First-principles data

monoclinic tantalum niobium vanadium nitride TaNb2V3N6 in Pm, #6, uniaxial strain ε = -1% along [010] by PET-OMat-S (machine-learned potential) -> V/N 10 Å^3/atom
MgCdZnTe3 in P3m1 by PBE+D3(BJ) -> hole conductivity effective mass (directional harmonic mean) 0.232 m_0
cubic iron cadmium oxide Fe5CdO8 in F-43m, #216 by PBE -> enthalpy of formation -1.2 eV/atom
In5AlN6 in Cm by PBE (remark: doubtful: it includes the strain energy of another functional's geometry) -> enthalpy of formation -0.1 eV/atom
monoclinic ordered Hf0.5Zr0.25Ti0.25Si in Pm, #6 by r²SCAN -> enthalpy of formation -0.9 eV/atom
rhombohedral zirconium tungsten nitride ZrWN2 in R-3m, #166, at 10 GPa by PBE -> V/N 11 Å^3/atom
CuAu-I-type GaAs0.5Sb0.5, (001) biaxial strain, ε_∥ = +2.4%, ε_⊥ = 0 by PBEsol -> E_strain 11.44 meV atom⁻¹, mean biaxial stress (tension positive) 2.900 GPa
rhombohedral ordered TiTa0.5Nb0.5N2 in R3m, #160, (0001) plane strained biaxially by -1.6% by r²SCAN -> lattice strain perpendicular to the (0001) planes 1.710 %
orthorhombic tungsten molybdenum silicide W2MoSi6 in C222, #21, (010) plane strained biaxially by +0.5% by PBEsol -> length of lattice vector a 4.599 angstrom, lattice constant b 7.914 angstrom, c-axis lattice parameter 6.626 angstrom, crystallographic density D_x 8.706 g/cm^3, mean NN distance 2.568 angstrom, minimum first-shell coordination distance d_min of Mo 2.576 angstrom
orthorhombic TiNiSi, at 9 GPa by PBEsol -> DOS near E_F (about ±0.4 eV) 0.496 states/eV per atom
Ruddlesden-Popper Ba2PbO4 in I4/mmm, at 10 GPa by PET-OMat-S (machine-learned potential) -> frequency of the lowest Γ-point optical mode (negative values denote imaginary frequencies) 89.71 1/cm
zinc-blende ZnS in F-43m, +1.6% uniaxial strain along [001] by PBE -> electron effective mass 0.17 m_0; vs experiment: unstrained ZnS (F-43m): electron mass = 0.2 m_e (infrared cyclotron resonance in pulsed fields)